compound	symmetry	system	functional	remark	result	expt.
Mg4Bi2N	I4/mmm	(100) surface, 10.9 Å film	PBEsol	-	density of states within about 0.2 eV of the Fermi level 0.381 states/eV per atom	-
Li6P2Te3Se5	P1	-	PET-OMat-S (machine-learned potential)	-	shear modulus (Hill average) 9.22 GPa; Young's modulus (Hill average) 24.38 GPa; highest zone-centre vibration of the computed cell 411.9 cm⁻¹; energy of mixing from Li3PSe4 and Li3PTe4 in the Pmn21 structure 1.249 meV/atom; Poisson's ratio (Hill average) 0.321; longitudinal speed of sound in a polycrystal 3.158 km/s	-
V5B2P	I4/mcm	neutral vanadium vacancy (14-fold site), supercell size: 32 atoms	N12	-	density of states within about 0.4 eV of the Fermi level 0.561 states/eV per atom	-
gold copper indium antimonide (Au7CuIn2Sb2)	Fmmm	Ag-on-Au substitution (6-fold site), 1-in-14 replacement	PET-MAD-S 1.6 (machine-learned potential)	-	substitution energy 0.6 eV	-
barium iridium oxide (Ba6IrO2)	C2/m	-	HSE06	doubtful: it includes the strain energy of another functional's geometry	formation energy -1.2 eV/atom	-
manganese rhodium selenide (Mn2RhSe4)	P1	neutral Mn vacancy (6-fold site), 35 atoms per supercell, pure elements as reference	PBEsol	-	formation energy 0.3 eV	-
Y6Ge2BiTe3	C2/m	neutral Y vacancy (next to 3 Ge and 3 Te), supercell size: 36 atoms	r2SCAN	-	density of states within about 0.4 eV of the Fermi level 0.220 states/eV per atom	-
barium scandium phosphide (Ba2ScP2)	C2/c	-	BLYP	-	density of states within about 0.4 eV of the Fermi level 0.630 states/eV per atom	-
Mn4Si3Ge	R3	-	r2SCAN	doubtful	energy of mixing from MnSi and MnGe in the P213 structure 19.72 meV/atom	-
scandium indium gallium nitride (Sc2In2GaN5)	C2/m	(1 1 0)-oriented surface, 12.1 Å slab	PBEsol	-	calculated smallest direct gap 0.759 eV	-
KYGeS4	P21	-	TPSSh	-	calculated widest gap near the Fermi level 3.302 eV; calculated gap between filled and empty levels 3.302 eV	band gap = 3.15 eV
strontium indium oxide (SrIn2O4)	P21/m	-	GW (G0W0@HSE06)	-	calculated band gap 4.1 eV	SrIn2O4 (Pnma): optical gap = 3.8 eV (from a Tauc plot, at an unstated temperature, by diffuse reflectance, on a powder)